1. Ca4Pd4LiZn (C2/m): HSE06 mean atomic volume 21.9 A^3/atom
2. Ni2In-type CaF2 (P63/mmc): PET-MAD-S 1.6 (machine-learned potential) mean atomic volume 12.0 A^3/atom; vs lab value: CaF2 (Fm-3m): volume 13.59 Å³/atom (diffraction)
3. Ba$_2$Zn$_4$Al$_2$SiGe (Amm2, No. 38), -2.25% [001] uniaxial strain: r2SCAN+SOC mean atomic volume 21.6 A^3/atom
4. CrP2 (P-6m2): MS2 mean atomic volume 14.2 A^3/atom
5. hcp Mg (P63/mmc), -1.2% uniaxial strain along [11-20]: WC mean atomic volume 22.4 A^3/atom; vs lab value: unstrained Mg (P63/mmc): volume 23.79 Å³/atom (diffraction)
6. InGa5Al2O12 (P1): r²SCAN (remark: doubtful: the cell isn't fully relaxed) mean atomic volume 10.0 A^3/atom
7. InAlPSb (Pmm2, No. 25), at a pressure of 3 GPa: r²SCAN mean atomic volume 26.1 A^3/atom
8. LaY3Sc4Sb4 (I4mm): SevenNet-l3i5 (machine-learned potential) mean atomic volume 26.7 A^3/atom
9. Ni5Al3 (Cmmm), +1% biaxial strain in the (100) plane: HSE06 mean atomic volume 11.4 A^3/atom
10. InGa$_2$P$_3$ (P3m1, No. 156): SG4 mean atomic volume 21.7 A^3/atom
11. antiperovskite Sc$_3$InN (Pm-3m, No. 221): r²SCAN mean atomic volume 17.7 A^3/atom; vs lab value: volume 17.60 Å³/atom (diffraction)
12. ordered Mg$_{0.5}$Zn$_{0.5}$Se (P-4m2, No. 115): PET-MAD-S 1.6 (machine-learned potential) mean atomic volume 24.5 A^3/atom
13. AlBN$_2$ (R3m, No. 160), at a pressure of 15 GPa: PBEsol mean atomic volume 7.7 A^3/atom
14. BaGeO (R-3m): r²SCAN mean atomic volume 25.7 A^3/atom
15. scheelite-type LuVO4 (I41/a), +0.5% biaxial strain in the (110) plane: r²SCAN mean atomic volume 11.4 A^3/atom; vs lab value: unstrained LuVO4 (I41/amd): volume 12.80 Å³/atom (298 K, diffraction)
16. CaYAu2Ga4 (Amm2): PET-OMat-S (machine-learned potential) mean atomic volume 19.8 A^3/atom
17. Zn2SeSF2 (P1): r²SCAN mean atomic volume 20.3 A^3/atom
18. PdNiGe (P4/nmm, No. 129), +1% [001] uniaxial strain: PBEsol mean atomic volume 13.3 A^3/atom
19. La$_2$AgAuIn$_2$Ga$_4$ (C2, No. 5): PBEsol mean atomic volume 21.6 A^3/atom
20. LaAgGa2Al (I-4m2): PET-OMat-S (machine-learned potential) mean atomic volume 20.8 A^3/atom
21. Hf$_3$TiCN$_2$ (I4mm, No. 107): HSEsol mean atomic volume 12.7 A^3/atom
22. NbF2Cl2 (P2/c), at 4.5 GPa: vdW-DF2 mean atomic volume 18.4 A^3/atom
23. Ti4Ta4SiGe3 (Amm2), +2.4% biaxial strain in the (100) plane: MACE-MPA-0 (machine-learned potential) mean atomic volume 17.7 A^3/atom
24. ordered MgS$_{0.5}$Se$_{0.5}$ (R-3m, No. 166): MACE-MPA-0 (machine-learned potential) mean atomic volume 19.2 A^3/atom